We ran PET-OMAD-S (machine-learned potential) on InScO3 (indium scandium oxide) [C2/m, #12] and found that its cell volume per atom is 12.6 Å3/atom.
When HfZrN2 (hafnium zirconium nitride) [C2/m, #12] is calculated with GGA-PBE, the cell volume per atom is 11.9 Å3/atom.
We ran GGA-PBE on CuAu-type BiNa and found that its cell volume per atom is 29.5 Å3/atom.
When SnCs2I3Cl3 [Fmm2, #42] is calculated with PET-OMat-S (machine-learned potential), the cell volume per atom is 42.8 Å3/atom.
We ran GGA-PBE on InGa2Al2As5 [Cm] and found that its cell volume per atom is 24.7 Å3/atom.
When Al3As2Sb [Imm2, #44] is calculated with PET-OMat-S (machine-learned potential), the cell volume per atom is 25.6 Å3/atom.
We ran GGA-PBEsol on NbTaAlScO8 [Cm, #8] and found that its cell volume per atom is 12.7 Å3/atom.
When ZnSiN2 (zinc silicon nitride) [P3m1, #156] is calculated with GGA-PBEsol, the cell volume per atom is 10.5 Å3/atom.
When In2Ga2AlP5 (indium gallium aluminum phosphide) [R3m, #160] is calculated with PET-OMat-S (machine-learned potential), the cell volume per atom is 23.0 Å3/atom.
We ran PET-MAD-S 1.6 (machine-learned potential) on perovskite cesium cadmium fluoride and found that its cell volume per atom is 17.9 Å3/atom.
We ran SevenNet-0 (machine-learned potential) on AlBN2 [R3m, #160] and found that its cell volume per atom is 8.2 Å3/atom.
When Ge3C [P3m1, #156] is calculated with PET-OMat-S (machine-learned potential), the cell volume per atom is 17.6 Å3/atom.
When Ag (P63/mmc) is measured, the volume is 17.81 Å³/atom (diffraction). When hcp elemental silver [P63/mmc, #194] is calculated with GGA-PBEsol, the cell volume per atom is 16.7 Å3/atom.
We ran r2SCAN+D3(BJ)-ATM on ScGa2AlO6 (scandium gallium aluminum oxide) [Cm, #8] and found that its cell volume per atom is 10.7 Å3/atom.
In experiments on Ca2N (R-3m), the volume is 24.02 Å³/atom (298 K, diffraction). When Ca2N (dicalcium nitride) [R-3m, #166] is calculated with GGA-PBEsol, the cell volume per atom is 23.3 Å3/atom.
We ran rev-vdW-DF2 on BiSnSbTe4 [R3m, #160] and found that its cell volume per atom is 33.4 Å3/atom.